Computed values

[DFT-PBE] β-Ga2Se3 in Cc, no. 9, -0.5% biaxial strain in the (100) plane: length of lattice vector a = 6.818 angstrom, cell parameter along the b axis = 11.92 angstrom, length of lattice vector c = 6.740 angstrom, theoretical density = 4.812 g/cc, average distance from each atom to its closest neighbor = 2.423 angstrom, shortest center-to-vertex distance in the Se coordination polyhedron = 2.376 angstrom; vs expt.: Ga2Se3 (Cc): a = 6.66 Å (diffraction structure determination, on the paper's own axes)
[DFT-r2SCAN] AlN2Sc in P3m1, no. 156: mean atomic volume = 12.4 Å³/atom